When tetragonal ScHfFeRh [No. 99] is calculated with r²SCAN, the formation energy is -0.5 eV per atom.
When monoclinic Ag5PTe6 [No. 12] is calculated with r²SCAN+rVV10, the formation energy is 0.0 eV per atom.
We ran r²SCAN+rVV10 on K4U3HfS8 [R-3m] and found that its formation energy is -1.7 eV per atom.
We ran r²SCAN+U on orthorhombic K2AgCoF6 [No. 71] and found that its formation energy is -2.4 eV per atom.
When monoclinic Ca2Ag2Au3 [No. 12] is calculated with r²SCAN, the formation energy is -0.5 eV per atom.
When triclinic La2Mo2O9 [No. 1] is calculated with r²SCAN, the formation energy is -2.9 eV per atom.
When brannerite-type MgV2O6 [C2/m] is calculated with r²SCAN, the formation energy is -2.7 eV per atom. In the lab, MgV2O6 (C2/m) shows a formation enthalpy of -2200 kJ/mol (298 K, Kubaschewski's thermochemical tables).
When marcasite-type OsSb2 is calculated with r²SCAN, the formation energy is -0.1 eV per atom. In the lab, OsSb2 (Pnnm) shows a formation enthalpy of -0.0767 eV/atom (powder, high-temperature direct synthesis calorimetry).
When Ti2Fe3 [I4/mmm] is calculated with r²SCAN, the formation energy is -0.2 eV per atom.
We ran r²SCAN+U on BaLaCuRuO6 [I-4] and found that its formation energy is -2.2 eV per atom.
When hexagonal Mg14ZrSn [No. 187] is calculated with r²SCAN, the formation energy is 0.0 eV per atom.
We ran r²SCAN on orthorhombic SrCaCu3 [No. 63] and found that its formation energy is -0.1 eV per atom.
When orthorhombic Sc6Ag2Al [No. 71] is calculated with r²SCAN, the formation energy is -0.2 eV per atom.
When monoclinic La2Ni2Al [No. 15] is calculated with r²SCAN, the formation energy is -0.4 eV per atom.
When AsPO4 [P21/m] is calculated with r²SCAN+rVV10, the formation energy is -1.9 eV per atom.
When tetragonal Hf2Ni9Sb [No. 123] is calculated with r²SCAN, the formation energy is -0.3 eV per atom.
When monoclinic W2Ni5Pt5 [No. 12] is calculated with r²SCAN, the formation energy is -0.2 eV per atom.
We ran r²SCAN on TiMnRh6 [P4/mmm] and found that its formation energy is -0.4 eV per atom.
When monoclinic Sr5As2P6 [No. 12] is calculated with r²SCAN+rVV10, the formation energy is -1.1 eV per atom.
When Ba2EuUO6 [P21/c] is calculated with r²SCAN, the formation energy is -3.4 eV per atom.
When Rb2GaAlSe4 [Fddd] is calculated with r²SCAN+rVV10, the formation energy is -1.2 eV per atom.
When Sc2CoPtC [P4/mmm] is calculated with r²SCAN, the formation energy is -0.7 eV per atom.
When trigonal NiAgAs2 [No. 164] is calculated with r²SCAN, the formation energy is -0.1 eV per atom.
When tetragonal PtZnIn4 [No. 123] is calculated with r²SCAN, the formation energy is -0.3 eV per atom.
We ran r²SCAN on LaScPd2Ga2 [P-3m1] and found that its formation energy is -0.9 eV per atom.
We ran r²SCAN+rVV10 on cubic Fr2NbCl6 [No. 225] and found that its formation energy is -2.0 eV per atom.
We ran r²SCAN on trigonal TaV3Ga2C2 [No. 156] and found that its formation energy is -0.6 eV per atom.
We ran r²SCAN on monoclinic AuRhSe4 [No. 12] and found that its formation energy is -0.3 eV per atom.
When Pu2Br4F [R-3m] is calculated with r²SCAN+rVV10, the formation energy is -2.3 eV per atom.
We ran r²SCAN+U on monoclinic Rb2Pu2O7 [No. 14] and found that its formation energy is -2.6 eV per atom.
We ran r²SCAN+U on orthorhombic NbWO4 [No. 65] and found that its formation energy is -2.4 eV per atom.
We ran r²SCAN on tetragonal Zr2FeRu [No. 123] and found that its formation energy is -0.4 eV per atom.